Crystal; Space group; Method; Volume [Å³/atom]; measured
KRbO; R-3m; r2SCAN; 23.6; -
Ir3Sm2Li11; P4/mmm; r2SCAN; 19.6; -
Li5Sn; Immm; PBEsol; 17.2; -
NaAu3S2; R-3m; r²SCAN+rVV10; 25.2; -
TiTe; P4/nmm; r2SCAN; 23.5; TiTe (P63/mmc): volume 20.34 Å³/atom (diffraction)
FeVO3(OH); Cc; r²SCAN+U; 9.0; -
SnCs2As2; Ibam; HSE06; 40.7; volume 39.40 Å³/atom (diffraction)
Co2Y5Te2; Cmcm; r2SCAN; 25.2; -
C4S6; P21/c; r²SCAN+D4; 19.3; volume 19.62 Å³/atom (293 K, diffraction)
Mo2CeO7; I4/mmm; r²SCAN+U; 12.6; -
half-Heusler lithium zinc arsenide; F-43m; r²SCAN+rVV10; 17.0; -
GdCu2Sn2; P4/nmm; r2SCAN; 20.4; -
Hf3Te2S2Br4; C2/m; r²SCAN+rVV10; 29.1; -
Fe3Al2Si4; Cmcm; PBE; 12.5; volume 12.81 Å³/atom (293 K, diffraction)
Cs8Se3; Pm-3m; r²SCAN+rVV10; 55.7; -
VSn3Sr4O12; P21; r²SCAN+U; 12.9; -
Tb3Os; Pnma; r2SCAN; 26.7; -
PbMgBa; P4/nmm; PBE; 34.8; -
BaPt2Pb; P63/mmc; r2SCAN; 26.8; -
MgPb2F6; I4/mmm; r2SCAN; 13.4; -
Nb6HfC; I4/mmm; r²SCAN+rVV10; 16.8; -
TiW2SiB4; Pmmm; PBE; 9.9; -
AlCuI4; I-4; r²SCAN+rVV10; 35.3; -
SrCrO2; Cmcm; r2SCAN; 14.6; -
Ga2PtIrY; P4/nmm; PBE; 18.6; -
Re3WHf2; P63/mmc; r2SCAN; 17.4; -
LiCu2Al; Fm-3m; PBE; 12.8; -
SnAgCs2As2Cl; I-4m2; r2SCAN; 31.5; -
YbO; Fm-3m; r2SCAN; 13.6; volume 14.35 Å³/atom (diffraction)
CuNaO; P4/mmm; r²SCAN+rVV10; 13.7; CuNaO (I4/m): volume 15.31 Å³/atom (diffraction)
CsRbAu2; P4/mmm; r²SCAN+rVV10; 34.6; -
MoScLaO6; P21212; r²SCAN+rVV10; 13.0; -